DFT results

With HSE06+D3, we obtain for trigonal boron monosulfide (BS) in P-3m1 (at the lattice parameters of BSe) (remark: without LO-TO splitting) an ω_max(Γ) of 1041 cm^-1. When unstrained BS (rhombohedral layered r-BS, R-3m) is measured, the highest zone-centre phonon is 1041 cm⁻¹ (powder, Raman scattering).